| Compound | Symmetry | Theory | Remark | Result | measured |
|---|---|---|---|---|---|
| V₂O₅ | Pmc2₁, No. 26 | DFT-r2SCAN | without LO-TO splitting | highest Γ-point phonon frequency 1083 1/cm | V2O5 (Pmmn): highest zone-centre phonon = 992 cm⁻¹ (Raman spectroscopy) |
| TlI₃ | C2/m, No. 12 | r2SCAN+rVV10 | - | ΔHf -0.3 eV per atom | - |
| orthorhombic perovskite PrGaO₃ | - | DFT-HSE06 | 4f levels left out | theoretical smallest valence-to-conduction band separation at the same k-point 5.57 eV | - |
| Cu₅Te₂Br | Pnma, No. 62 | a learned potential, at 300 K with vibrations, on a structure that the potential relaxed and DFT didn't | - | vibrationally corrected equilibrium volume at room temperature (machine learning interatomic potential) 19.08 Å^3/atom | - |